Ga2RuIr (space group Fm-3m)
functional: PBEsol
cell volume per atom: 13.5 Å³/atom

MnRu4CuGa2 (space group P4/mmm)
functional: PBEsol
cell volume per atom: 12.9 Å³/atom

Ba2Au4InSi3 (space group P-4m2)
functional: AM05
cell volume per atom: 22.0 Å³/atom

Co2NiCu2 (space group R-3m)
functional: EAM (force field)
cell volume per atom: 11.4 Å³/atom

Zr3V3Ir2 (space group Pmm2)
functional: PBEsol
cell volume per atom: 16.2 Å³/atom

Sn6AlGa2N3 (space group C2/m)
functional: r2SCAN
cell volume per atom: 18.9 Å³/atom

Cu2SiSe3 (space group P2_1/c)
functional: PBEsol
cell volume per atom: 20.1 Å³/atom

K2SnAs2 (space group Ibam), ε_[010] = +1.6%, uniaxial
functional: PBEsol
cell volume per atom: 33.5 Å³/atom

Ga5Al3Se5S3 (space group P3m1), ε_[1-100] = +1.5%, uniaxial
functional: rev-vdW-DF2
cell volume per atom: 24.0 Å³/atom

Mg3HgZnSe5 (space group R3m)
functional: r2SCAN
cell volume per atom: 26.2 Å³/atom

Sn2Si7C (space group R3m)
functional: r2SCAN
cell volume per atom: 20.6 Å³/atom

LuScCu2O2Se2 (space group P4mm)
functional: SevenNet-l3i5 (machine-learned potential)
cell volume per atom: 15.6 Å³/atom

CdS (space group R3m)
functional: SOGGA
cell volume per atom: 24.6 Å³/atom
lab value: CdS (F-43m): volume 24.81 Å³/atom (diffraction)

LiGe6 (space group Cmcm)
functional: PET-OMat-S (machine-learned potential)
cell volume per atom: 23.0 Å³/atom

AuNaS (space group Cmcm)
functional: r2SCAN
cell volume per atom: 23.1 Å³/atom

ordered Hf0.5Ti1.5N (space group Imma)
functional: r2SCAN
cell volume per atom: 13.1 Å³/atom

Mg2LuSbO6 (space group R3)
functional: LAK
remark: doubtful: the cell isn't fully relaxed
cell volume per atom: 11.6 Å³/atom

Cr4Fe (space group I4/m)
functional: MEAM (force field)
cell volume per atom: 11.9 Å³/atom

ZrS2 (space group P6_3mc), under biaxial strain of -0.5% in the (0001) plane
functional: r2SCAN+rVV10
cell volume per atom: 22.9 Å³/atom

ZnWSe4 (space group P21212)
functional: PET-OMAD-S (machine-learned potential)
cell volume per atom: 21.9 Å³/atom

CdI2-type SiS2 (space group P-3m1)
functional: PET-OMat-S+D3(BJ) (machine-learned potential)
cell volume per atom: 18.0 Å³/atom
lab value: SiS2 (I-42d): volume 21.34 Å³/atom (diffraction)

C18Br6 (space group Fdd2), at p = 3 GPa
functional: r2SCAN+D3(BJ)
cell volume per atom: 16.5 Å³/atom
lab value: C18Br6 (Fdd2) at ambient pressure: volume 19.28 Å³/atom (150 K, diffraction)

UCo2Ge2 (space group I4/mmm), under biaxial strain of +2.4% in the (001) plane
functional: SevenNet-l3i5 (machine-learned potential)
cell volume per atom: 16.0 Å³/atom
lab value: unstrained UCo2Ge2 (I4/mmm): volume 15.81 Å³/atom (diffraction)

Mg3TeSe2 (space group Immm)
functional: r2SCAN
cell volume per atom: 22.4 Å³/atom

Nb3WTi2C6 (space group C2/m)
functional: PBEsol
cell volume per atom: 10.5 Å³/atom

Ti3AuIn2 (space group P4/mmm), under biaxial strain of +3% in the (001) plane
functional: PBEsol
cell volume per atom: 18.2 Å³/atom

TiSb2O6F2 (space group P-3m1)
functional: rev-vdW-DF2
cell volume per atom: 14.2 Å³/atom

Mg2SeS (space group Pmc21)
functional: PBEsol
cell volume per atom: 24.3 Å³/atom

Ni3Sb2 (space group Ibam), under biaxial strain of +1% in the (001) plane
functional: SevenNet-0 (machine-learned potential)
cell volume per atom: 16.3 Å³/atom

Co4AgCu (space group Amm2)
functional: HISS
cell volume per atom: 13.7 Å³/atom

HfZr2STe5 (space group Cm), under biaxial strain of +1% in the (001) plane
functional: r2SCAN+D3(BJ)
cell volume per atom: 30.1 Å³/atom

Ba4Sr6PdRh (space group Pmmm)
functional: MACE-MPA-0 (machine-learned potential)
cell volume per atom: 49.3 Å³/atom